Computed values

In2Al8P5Sb5 [Cm] (+3% uniaxial strain along [010]) was studied in PET-OMAD-S (machine-learned potential), where its volume equals 25.5 Å³ per atom.
Within MACE-MPA-0 (machine-learned potential), Al2Ga4N3P3 [#8] ((100) biaxial strain, ε = -1.5%) is found to have a volume of 15.4 Å³ per atom.
Ag2HCl [R-3m] was studied in PBE, where its volume equals 15.7 Å³ per atom.
Within rSCAN, fluorite-type PtSn2 is found to have a volume of 22.7 Å³ per atom. Experimentally, it has a volume of 22.25 Å³/atom (diffraction).
Within PBE, Ba2NbO6Zr [#123] (+1% [100] uniaxial strain) is found to have a volume of 14.6 Å³ per atom.
Within PET-OMAD-S (machine-learned potential), O2Ti [#154] is found to have a volume of 19.6 Å³ per atom. As measured, O2Ti (P42/mnm) has a volume of 10.40 Å³/atom (diffraction).
Within r2SCAN, 4H-CSi (pressure: 6 GPa) is found to have a volume of 10.1 Å³ per atom. When CSi (R3m) at ambient pressure is measured, the volume is 10.35 Å³/atom (diffraction).
Within r2SCAN, Ge5Sn7 [#156] is found to have a volume of 30.0 Å³ per atom.
PdNi3Si4 [Pm] was studied in GFN1-xTB (tight binding) (remark: doubtful: it relaxed to a cell whose proportions differ from the given one's by over 8%), where its volume equals 14.4 Å³ per atom.
Within non-SCC DFTB (tight binding), O2Si [#182] ((10-10) biaxial strain, ε = +1.2%) is found to have a volume of 15.1 Å³ per atom. Experimentally, unstrained O2Si (P3221) has a volume of 12.55 Å³/atom (diffraction).
Ag3Pt [#65] was studied in PET-MAD-S 1.6 (machine-learned potential), where its volume equals 16.7 Å³ per atom.
cubic O3SrTi (pressure: 2 GPa) was studied in revPBE, where its volume equals 12.3 Å³ per atom. Experimentally, O3SrTi (Pm-3m) at ambient pressure has a volume of 11.91 Å³/atom (diffraction).
Within r2SCAN, CN3Ti4 [#47] (pressure: 9 GPa) is found to have a volume of 9.4 Å³ per atom.
Within MACE-MPA-0 (machine-learned potential), Sn3Bi2 [Pn-3m] (+1.5% uniaxial strain along [111]) is found to have a volume of 39.5 Å³ per atom.
P [#64] (pressure: 0.5 GPa) was studied in optB86b-vdW, where its volume equals 18.7 Å³ per atom. As measured, P (Cmce) at ambient pressure has a volume of 19.03 Å³/atom (293 K, diffraction).
AlS2ScSe [#10] was studied in PBEsol, where its volume equals 21.4 Å³ per atom.
Ni4AuCuSn2 [R-3m] was studied in MACE-MPA-0 (machine-learned potential), where its volume equals 14.1 Å³ per atom.
HfSSe [#156] (P3m1 atomic arrangement with 25% mixed pairs) was studied in MACE-MPA-0+D3(BJ) (machine-learned potential), where its volume equals 22.7 Å³ per atom.
Within SevenNet-0 (machine-learned potential), L11 PtCu [R-3m] is found to have a volume of 14.0 Å³ per atom.
Within PET-MAD-S 1.6+D3(BJ) (machine-learned potential), BiSbSe3 [#160] is found to have a volume of 27.9 Å³ per atom.
ordered Na1.5Li1.5P [#47] was studied in MACE-MPA-0 (machine-learned potential), where its volume equals 25.4 Å³ per atom.
Within PBE+D3(BJ), BiS3 [#160] is found to have a volume of 24.1 Å³ per atom.
orthorhombic GeS was studied in rev-vdW-DF2, where its volume equals 20.8 Å³ per atom. Measurements on it find a volume of 20.48 Å³/atom (diffraction).
W2HfSnTe8 [C2/m] was studied in PBE, where its volume equals 30.6 Å³ per atom.